Crystal, Symmetry, System, Method, Remark, Highest phonon wavenumber at q = 0 (without LO–TO splitting) [cm^-1], experiment
Cd3Te5Zn2, I-4m2, -, PET-OMat-S (machine-learned potential), without LO-TO splitting, 176, -
WAg2Cu, I4/mmm, -, PET-OMat-S (machine-learned potential), without LO-TO splitting, 192, -
chalcopyrite BeN2Si, -, ε_biax = +1% in the (110) plane, GGA-PBEsol, without LO-TO splitting, 870, -
PdSb3Zr2, P-4m2, ε_biax = +1.5% in the (001) plane, r²SCAN, without LO-TO splitting, 185, -
CsH4Po4Rb3, Imm2, -, PET-MAD-S 1.6 (machine-learned potential), without LO-TO splitting, 4313, -
Ta3MoSi2, Fmm2, -, MACE-MPA-0 (machine-learned potential), without LO-TO splitting, 331, -
MgCd3S2Se2, R-3m, -, PET-OMAD-S (machine-learned potential), without LO-TO splitting, 284, -
As2Cu2Hf, P-3m1, -, MACE-MPA-0 (machine-learned potential), without LO-TO splitting, 222, -
Si3Sn, P-4m2, -, GGA-PBEsol, without LO-TO splitting, 454, -
HgMgSe4Zn2, P-4m2, -, r²SCAN, without LO-TO splitting, 319, -
AsCu3S4, P-43m, [110] axis strained uniaxially by +2%, PET-OMat-S (machine-learned potential), without LO-TO splitting, 310, -
BaPbMgO2Br2, Cm, -, r²SCAN, without LO-TO splitting, 584, -
BaGeIn2Mg, Imm2, -, HSE, without LO-TO splitting, 218, -
beta-TaNO, P21/c, -, r²SCAN, without LO-TO splitting, 845, "highest zone-centre phonon = 835 cm⁻¹ (powder, Raman at ambient conditions)"
InNiSb, F-43m, -, GGA-PBEsol, without LO-TO splitting, 163, -
OTiZr3, Pm-3m, -, PBEsol+U, without LO-TO splitting, 511, -
MnNiTaTi, F-43m, ε_biax = -1% in the (001) plane, PET-MAD-S 1.6 (machine-learned potential), without LO-TO splitting, 256, -
AgAuIn2Zr8, C2/m, ε_biax = +1% in the (001) plane, r²SCAN, without LO-TO splitting, 212, -
BMg3N3, P63/mmc, -, GGA-PBEsol, without LO-TO splitting, 1811, -
1T-TiS2, P-3m1, -, vdW-DF-cx, without LO-TO splitting, 375, -
GeSn, P-3m1, at 1 GPa, optB88-vdW, without LO-TO splitting, 219, -
KS2Sb, P-3m1, -, BEEF-vdW, without LO-TO splitting, 246, -
S2Zr, R-3m, at 1 GPa, PET-OMAD-S+D3(BJ) (machine-learned potential), without LO-TO splitting, 338, S2Zr (P-3m1) at ambient pressure: highest zone-centre phonon = 335 cm⁻¹ (Raman at room temperature)
CsI6V, C2/m, -, GGA-PBEsol, without LO-TO splitting, 175, -
Re3Si4, I4/mmm, lattice fixed to that of Mn3Si4, r²SCAN, without LO-TO splitting, 566, -
Ba4Hf3O10, I4/mmm, "[100], [001] shear strain component = +1.5%", GGA-PBEsol, without LO-TO splitting, 709, -
Co5Pt, Cmmm, -, HSE, "doubtful: the run may have ended in a false, metastable or unconverged electronic or spin state; without LO-TO splitting", 367, -
CdHgS2, P-4m2, at 8 GPa, optB88-vdW, without LO-TO splitting, 321, -
InSb3Se2Te4, R3m, on the lattice of BiSb3Se2Te4, rVV10, without LO-TO splitting, 166, -
AgCl6IrTl2, P-3m1, -, GGA-PBEsol, without LO-TO splitting, 323, -
AgBaLuSe3, Cmcm, -, PET-OMAD-S (machine-learned potential), without LO-TO splitting, 178, -
Cl4InK2Tl, P2/m, -, HSE, without LO-TO splitting, 146, -